Simulation summary

Within optB86b-vdW, Zr5In (space group P-62m) is found to have a ΔE_f of -0.12 eV/atom.

Within HISS, TiAgAl6 (space group P4/mmm) is found to have a V/N of 16.0 Å³ per atom.

Mg2HgZn3Te6 (space group P3m1) (on the lattice of Cd2HgZn3Te6) was studied in MACE-MPA-0 (machine-learned potential) (remark: without LO-TO splitting), where its top zone-centre optical mode equals 257 cm⁻¹.

Within HSE06, Ti6HfTa2In3 (space group Cmmm) (remark: without LO-TO splitting) is found to have a top zone-centre optical mode of 253 cm⁻¹.

Within r²SCAN+rVV10, CrZrAs2 (space group P-3m1) is found to have a V/N of 18.6 Å³ per atom.

Within HSE06, Sc4S7O (space group Cm) is found to have a hole conductivity effective mass (directional harmonic mean) of 0.730 m₀.

AgCuSc2S4 (space group I-42m) was studied in PBEsol, where its average high-frequency dielectric constant equals 7.817 and its n_avg (long-wavelength limit, mean over directions) equals 2.796.

Within vdW-DF-cx, Mn3Pb (space group Fm-3m) (on the lattice of Mn3Ge) (remark: doubtful) is found to have a magnetic moment of 0.26 Bohr magnetons per atom.

EuAg2GaGe (space group I4mm) was studied in PBEsol, where its bulk modulus K equals 78 GPa.

Within rVV10, Al2PAs (space group R-3m) (ε_biax = +2.4% in the (0001) plane) is found to have a density of states within about 0.2 eV of the Fermi energy of 0.359 states/eV per atom.

RbSnAs (space group P3m1) was studied in WC, where its effective mass of electrons equals 0.15 m₀.

Within PBEsol, ScRhAgAu (space group Pmmm) is found to have a bulk modulus K of 160 GPa.

Within r2SCAN, CoCu5 (space group P4/mmm) (uniaxially strained by +2.25% along [001]) is found to have a density of states within about 0.2 eV of the Fermi energy of 0.391 states/eV per atom, a spin polarisation near the Fermi level of -31.71 %, a largest local spin magnetic moment μ_spin of 1.959 μB, a strain-induced change in total energy of 2.120 meV/atom and a uniaxial stress (tension positive) of 2.812 GPa.

lithium niobate-type magnesium titanium trioxide was studied in MACE-MPA-0 (machine-learned potential), where its arithmetic mean of the Voigt and Reuss shear moduli equals 75.82 GPa, its polycrystalline Young's modulus (Hill) equals 195.6 GPa, its C11 equals 296.8 GPa, its C12 equals 116.6 GPa, its C13 equals 83.88 GPa and its C33 equals 245.8 GPa.

SrAg2GaGe (space group Imm2) was studied in r²SCAN-L (remark: doubtful: it includes the strain energy of another functional's geometry), where its ΔE_f equals -0.31 eV/atom.

Within PBEsol, ScW2Al4 (space group I4/mmm) is found to have a room-temperature resistivity of 19.6 μΩ-cm.

Pb2FeNbO6 (space group P4/mmm) was studied in HSE06, where its largest local spin magnetic moment μ_spin equals 4.187 μB. When PbFe0.5Nb0.5O3 (alloy, rhombohedral perovskite, R3) is measured, the ordered moment is 0.8 μB (polycrystal, for Fe, 77 K, neutron diffraction).

CsNaZn2P2 (space group P-3m1) was studied in mTASK, where its effective mass of electrons equals 0.46 m₀.

fluorite-type strontium dichloride (space group Fm-3m) was studied in r2SCAN, where its a-axis length equals 6.993 Å, its crystal density equals 3.078 g/cm³, its mean nearest-neighbour (NN) spacing equals 3.028 Å and its average distance from Cl to its 4 nearest neighbors equals 3.028 Å. As measured, SrCl2 (Fm-3m) has a = 6.974 Å (fluorite) and a density of 3.052 g/cm³ (fluorite, 300 K, X-ray).

Within MS-PBEl, Ti4RuPd (space group P4/mmm) (-3% biaxial strain in the (001) plane, other dimensions held) (remark: doubtful: the average over energy may be far from the value at the Fermi level itself, and can even change the other way) is found to have a density of states within about 0.2 eV of the Fermi energy of 0.642 states/eV per atom.

MgSb4O8 (space group P-1) was studied in r2SCAN, where its V/N equals 14.4 Å³ per atom.

LaMgPtGe2 (space group I-4m2) was studied in SOGGA11, where its density of states within about 0.2 eV of the Fermi energy equals 0.273 states/eV per atom.

Within r2SCAN, K2Na2TiTe4 (space group C222) (ε_biax = -1% in the (100) plane) is found to have a calculated direct gap E_g,dir of 1.479 eV.

Within PET-OMAD-S (machine-learned potential), Pb2Hg4Se3S3 (space group P1) (ε_biax = +3% in the (001) plane) is found to have a strain-induced change in total energy of 1.617 meV/atom and an average in-plane stress (σ_xx + σ_yy)/2 (tensile > 0) of 0.264 GPa.

Within HSE06, LaY2NC2 (space group P-3m1) (ε_biax = -1% in the (0001) plane) is found to have a calculated band gap of 0.00 eV.

Ba2CaB2O6 (space group C2/m) was studied in r2SCAN, where its a-axis length equals 9.678 Å, its b equals 5.447 Å, its unit cell dimension c equals 6.644 Å, its crystal density equals 4.714 g/cm³, its mean nearest-neighbour (NN) spacing equals 1.720 Å and its β (conventional cell) equals 119.6 degrees. In the lab, it shows a = 9.636, b = 5.432, c = 6.635 Å (crystal structure determination by diffraction, on the paper's own axes).

Sc2SnSiO7 (space group Cm) was studied in MACE-MPA-0 (machine-learned potential), where its ΔE_f equals -2.93 eV/atom.

Within r2SCAN, Ca2VO4 (space group I4/mmm) is found to have a minimum optical phonon frequency ω_min at the Γ point (imaginary modes negative) of 136.9 cm⁻¹.

Within HISS, Pb3Zn2S4Te (space group R3m) is found to have a V/N of 29.8 Å³ per atom.

Within PBEsol+D3(BJ), Sb2Se2Te (space group R-3m) (+4.5% shear strain between [11-20] and [0001]) is found to have a strain-induced change in total energy of 8.217 meV/atom and a shearing stress of 2.155 GPa.

LuGeBi (space group Cmcm) was studied in PBEsol, where its V/N equals 23.7 Å³ per atom.

Within HSE06, HfZrAg (space group P4/nmm) is found to have a density of states within about 0.2 eV of the Fermi energy of 0.619 states/eV per atom.